We ran r²SCAN on Te_Cu in triclinic cupric tungstate (1 in 4) (remark: not the ground state) and found that its lattice constant a is 4.798 Å, its lattice constant b is 5.005 Å, its lattice constant c is 5.796 Å, its mean distance from the doped site to its 4 nearest neighbours is 2.046 Å and its change in volume per atom is 4.151 %.
When tetragonal Mg3TiCo4 [P4/mmm, No. 123] is calculated with r²SCAN, the lattice constant a is 4.175 Å, the lattice constant c is 5.973 Å, the density is 5.686 g/cm³, the mean distance to the nearest neighbour is 2.548 Å and the mean distance from Co to its 14 nearest neighbours is 2.737 Å.
When P_Sb (site 3 of 4) in orthorhombic In5GaSb6 [Pmm2, No. 25] (1 in 12) is calculated with r²SCAN, the lattice constant a is 4.547 Å, the lattice constant b is 13.65 Å, the lattice constant c is 6.424 Å, the mean distance from the doped site to its 4 nearest neighbours is 2.605 Å and the change in volume per atom is -2.558 %.
Experiment gives SmSeO3Cl (Pnma) a = 7.3, b = 7.079, c = 8.956 Å (on the paper's own axes). We ran PBEsol on orthorhombic SmSeO3Cl [Pnma, No. 62] and found that its lattice constant a is 7.210 Å, its lattice constant b is 7.103 Å, its lattice constant c is 8.940 Å, its density is 4.538 g/cm³, its mean distance to the nearest neighbour is 1.974 Å and its shortest distance between two atoms is 1.690 Å.
We ran r²SCAN on H_O (site 1 of 2) in paramontroseite vanadium(IV) oxide (1 in 16) and found that its lattice constant a is 9.339 Å, its lattice constant b is 2.867 Å, its lattice constant c is 4.777 Å, its mean distance from the doped site to its 3 nearest neighbours is 2.025 Å and its change in volume per atom is 1.015 %.
We ran r²SCAN on Ra_Ba in tetragonal Ba2Nb5O9 [P4/mmm, No. 123] (1 in 4) and found that its lattice constant a is 4.184 Å, its lattice constant c is 12.28 Å, its mean distance from the doped site to its 12 nearest neighbours is 2.936 Å and its change in volume per atom is 0.558 %.
Measurements on MgTe (wurtzite, P63mc) find a density of 3.85 g/cm³. We ran HSE06 on MgTe [Pmmn] and found that its lattice constant a is 4.559 Å, its lattice constant b is 14.02 Å, its lattice constant c is 6.813 Å, its density is 3.475 g/cm³, its mean distance to the nearest neighbour is 2.787 Å and its shortest distance between two atoms is 2.782 Å.
We ran r²SCAN on tetragonal AgZn2AlO4 [I-42m, No. 121] and found that its lattice constant a is 4.817 Å and its lattice constant c is 8.353 Å.
When N substituting for S in Cs4SSe [R-3m] (1 in 4) is calculated with r²SCAN, the lattice constant a is 5.900 Å, the lattice constant c is 27.76 Å, the mean distance from the doped site to its 8 nearest neighbours is 3.415 Å and the change in volume per atom is -2.476 %.
When Fe_Al (4-fold site) in monoclinic Hf2Zr2Al2C5 [Cm, No. 8] (1 in 6) is calculated with r²SCAN, the lattice constant a is 5.844 Å, the lattice constant b is 3.374 Å, the lattice constant c is 14.84 Å, the mean distance from the doped site to its 4 nearest neighbours is 1.960 Å and the change in volume per atom is -1.235 %.
In the lab, RuN2 (Pnnm) shows a = 4.073, b = 4.888, c = 2.707 Å (on the paper's own axes). When RuN2 [Pnnm] is calculated with PBEsol, the lattice constant a is 4.063 Å, the lattice constant b is 4.857 Å and the lattice constant c is 2.673 Å.
We ran r²SCAN on Pd_Ag (12-fold site) in orthorhombic SrAg5Al7 [Imm2, No. 44] (10% Pd) and found that its lattice constant a is 5.506 Å, its lattice constant b is 9.303 Å, its lattice constant c is 9.122 Å, its mean distance from the doped site to its 12 nearest neighbours is 2.889 Å and its change in volume per atom is -0.709 %.
We ran PBEsol on monoclinic Co2Pt2Ni3 [C2/m, No. 12] and found that its lattice constant a is 8.106 Å, its lattice constant b is 3.593 Å, its lattice constant c is 5.772 Å, its density is 13.67 g/cm³, its mean distance to the nearest neighbour is 2.523 Å and its β of the conventional cell is 98.65 °.
When Ag_Cu in tetragonal Cu2NiAsS4 [I-42m, No. 121] (1 in 8) is calculated with r²SCAN, the lattice constant a is 5.267 Å, the lattice constant c is 10.46 Å, the mean distance from the doped site to its 4 nearest neighbours is 2.471 Å and the change in volume per atom is 1.978 %.
When Ge7Si [P21/m] is calculated with r²SCAN, the lattice constant a is 9.504 Å, the lattice constant b is 3.976 Å and the lattice constant c is 9.504 Å.
When tetragonal CaCoB [P4/nmm, No. 129] is calculated with r²SCAN, the lattice constant a is 3.568 Å, the lattice constant c is 8.082 Å, the density is 3.544 g/cm³, the mean distance to the nearest neighbour is 2.293 Å and the mean distance from B to its 4 nearest neighbours is 1.969 Å.